InS (space group Pnnm), -1% (100) biaxial strain by DFT-LDA → calculated lowest direct bandgap 1.662 eV [experiment: unstrained InS (orthorhombic, Pnnm): smallest direct gap 2.58 eV (single crystal, 10 K, optical absorption)]
Sb4SeTe5 (space group R-3m) by HISS → calculated lowest direct bandgap 0.469 eV
FeSi-type RuGe, +2% [111] uniaxial strain by evGW@r2SCAN (remark: doubtful) → calculated lowest direct bandgap 0.422 eV [experiment: unstrained RuGe (B20 cubic, P213): band gap 0.15 eV (ceramic, electrical resistivity)]
NaGaBr3 (space group C2/m) by DD-r2SCANH → calculated lowest direct bandgap 5.930 eV
AlBP2 (space group Pmn2_1), +2.25% [100] uniaxial strain, lateral dimensions fixed by LC-ωPBE → calculated lowest direct bandgap 5.976 eV
Na2YSbS4 (space group P2/m) by DD-r2SCANH → calculated lowest direct bandgap 2.666 eV
KC (space group Immm) by PBE0 → calculated lowest direct bandgap 5.277 eV
BeZn3Te4 (space group P-4m2), +1.2% (100) biaxial strain by OFR2 → calculated lowest direct bandgap 1.793 eV